Within DFT-LDA, a sheet of GaIn2S4 in P3m1 (layer number N = 1) (remark: doubtful) is found to have a work function Φ of 4.12 eV.
InSc5N6(100) in C2/m (film thickness 4.8 Å) was studied in DFT (PBE), where its work function Φ equals 3.48 eV.
Within DFT (PBE), FeB-type TiSi(001) in Pnma (film thickness 4.9 Å) is found to have a work function Φ of 4.34 eV.
Within DFT (PBEsol), the (110) surface of Fe in Im-3m (13.6 Å film) is found to have a work function Φ of 4.71 eV. In the lab, it shows a work function of 5.12 eV ((110) face).
Within revPBE, PtMn3(0001) in P6_3/mmc (film thickness 8.0 Å) (remark: doubtful) is found to have a work function Φ of 4.95 eV.
The (010) surface of HfZrTiN3 in Imm2 (6.7 Å film) was studied in r2SCAN meta-GGA, where its work function Φ equals 2.37 eV.
A (11-20) film of NbSiC2 (~8 Å thick) was studied in r2SCAN meta-GGA, where its work function Φ equals 3.99 eV.
Within DFT (PBE), the (001) surface of WMo2Si6 in C222 (13.2 Å film) is found to have a work function Φ of 4.18 eV.
ordered In0.5Ga0.5P(11-20) in R-3m (film thickness 5.7 Å) was studied in DFT-LDA, where its work function Φ equals 4.96 eV.
A (001) film of NiCoGeSi (≈9-Å-thick layer with the outermost Co substituted by Pt, indices in the ordered crystal's lattice basis) was studied in DFT (PBEsol), where its work function Φ equals 4.70 eV.
Within DFT (PBEsol), PtTiSi2(100) in Pmn2_1 (film thickness 4.0 Å) is found to have a work function Φ of 4.68 eV.
Within DFT-LDA, the (001) surface of Cd in I4/mmm (10.1 Å film) is found to have a work function Φ of 4.27 eV. In experiments on Cd (hexagonal close-packed, P63/mmc), the work function is 4.07 eV (photoelectric).
Within DFT (PBE), Au(111) (film thickness 16.8 Å) is found to have a work function Φ of 5.10 eV. Experimentally, it has a work function of 5.31 eV (fcc, (111) face).
Ir(001) (film thickness 9.6 Å) was studied in DFT-LDA, where its work function Φ equals 5.68 eV. Experiment gives it a work function of 5.67 eV (fcc, single crystal, (001) face).
The (100) surface of CaBe2Ge2 in P4/nmm (12.1 Å film) was studied in DFT (PBE), where its work function Φ equals 3.87 eV.
Within r2SCAN meta-GGA, hexagonal diamond Sn(0001) (18.9 Å thick hydrogen-passivated film) is found to have a work function Φ of 4.47 eV.
CsCl-type CoSi(110) (film thickness 11.7 Å) was studied in DFT (PBEsol), where its work function Φ equals 4.92 eV. Experiment gives CoSi (P213) a work function of 4.87 eV (polycrystal).
Within DFT (PBE), trigonal Te(10-11) (film thickness 15.8 Å) (remark: doubtful: the cells may differ in a second way, such as a distortion that only some of them made, so their differences needn't come from the stated change) is found to have a work function Φ of 4.56 eV. Experiment gives Te (A8, P3121) a work function of 4.76 eV (photoelectric).
Within rev-vdW-DF2, a (110) film of FeCo (approximately 8 Å thick, with Pt on the outermost Fe sites) is found to have a work function Φ of 5.53 eV.
In2Ni3Sb2(001) in C2/m (film thickness 10.3 Å) was studied in DFT (PBE), where its work function Φ equals 4.45 eV.
AlP(0001) in R-3m (film thickness 13.2 Å) was studied in HSE06 hybrid DFT, where its work function Φ equals 4.48 eV.
Within DFT (PBEsol), Hf3Sb2S3(10-10) in P-62m (film thickness 6.2 Å) is found to have a work function Φ of 3.61 eV.
Within LDA+SOC, AuMg3(0001) in P6_3/mmc (film thickness 4.3 Å) is found to have a work function Φ of 3.13 eV.
Within DFT-LDA, a sheet of CuSnO2 in P4mm (1 layer) (remark: doubtful) is found to have a work function Φ of 5.45 eV.